Crystal & Symmetry & Case & Method & Remark & Result & experiment \\
\hline
CuSc2ZrO & P4/mmm & - & PBEsol & without LO-TO splitting & highest Γ-point phonon frequency 567 1/cm & - \\
InGa3N4 & #215 & - & PBEsol & - & κ_l,avg (300 K) 86.43 W/m-K; Tr(κ_L)/3 at 300 K with zero isotopic mass variance 96.91 W/m-K & In0.25Ga0.75N (alloy, P63mc): thermal conductivity 2.8 W/(m K) (film, 608 nm, 295 K, time-domain thermoreflectance) \\
NaMoTl2F6 & Fm-3m & +2% biaxial strain in the (111) plane & LDA (VWN) & - & calculated E_gap 0.40 eV & - \\
Hf2RuN3 & #71 & - & HSE06 & without LO-TO splitting & highest Γ-point phonon frequency 644 1/cm & - \\
ZnCd2C3N6 & #12 & - & r2SCAN & - & shortest Cd nearest-neighbour distance 2.364 angstrom; maximum first-shell Cd–neighbour separation r_max 2.365 angstrom & - \\
AlIn2AuO6 & #2 & - & MACE-MPA-0 (machine-learned potential) & - & VRH shear modulus G 62.79 GPa; Young's modulus E in the Hill approximation 165.3 GPa; Poisson's ratio (Voigt–Reuss–Hill average) 0.316; polycrystalline longitudinal sound velocity 5.471 km s⁻¹; transverse elastic wave velocity in the polycrystal 2.837 km s⁻¹; θ_D from elastic constants 416.4 K & - \\
Pt5Au & #123 & +2.4% equibiaxial strain in (001) & r2SCAN & - & out-of-plane strain ε_⊥ for the (001) orientation -3.863 % & - \\
TiVInC & P-6m2 & - & r²SCAN+SOC & - & enthalpy of formation -0.64 eV atom⁻¹ & - \\
strontium zincate & #166 & - & PBEsol+U & - & static dielectric constant ε_0 7.0 & - \\
Be3Cd2Zn2S7 & #160 & - & PET-OMAD-S (machine-learned potential) & without LO-TO splitting & highest Γ-point phonon frequency 624 1/cm & - \\
Fe2Pd3Zn & P4/mmm & - & PBEsol & - & magnetic moment per atom 1.10 μ_B/atom & - \\
Ir5In & #189 & lattice parameters set to Pt5In values & optB86b-vdW & - & near-Fermi-level density of states (DOS, window half-width ≈ 0.2 eV) 1.007 states/eV per atom & - \\
TiMnCoGe & #216 & - & PBEsol & - & VRH shear modulus G 120.8 GPa; Young's modulus E in the Hill approximation 307.1 GPa; second-order elastic constant C11 381.4 GPa; second-order elastic constant C12 144.9 GPa; second-order elastic constant C44 122.5 GPa; Poisson's ratio (Voigt–Reuss–Hill average) 0.271 & - \\
InGaSSe & #186 & - & PET-MAD-S 1.6+D3(BJ) (machine-learned potential) & - & wavenumber of the lowest-lying optical phonon at the Brillouin zone centre (negative if imaginary) 19.66 1/cm & - \\
CdGeTeO6 & P312 & - & HSE06 & - & wavenumber of the lowest-lying optical phonon at the Brillouin zone centre (negative if imaginary) 122.2 1/cm & - \\
tialite (dialuminium titanium pentaoxide) & - & - & PBEsol & - & enthalpy of formation -3.09 eV atom⁻¹ & formation enthalpy -2607.1 kJ/mol (rhomb, 298 K) \\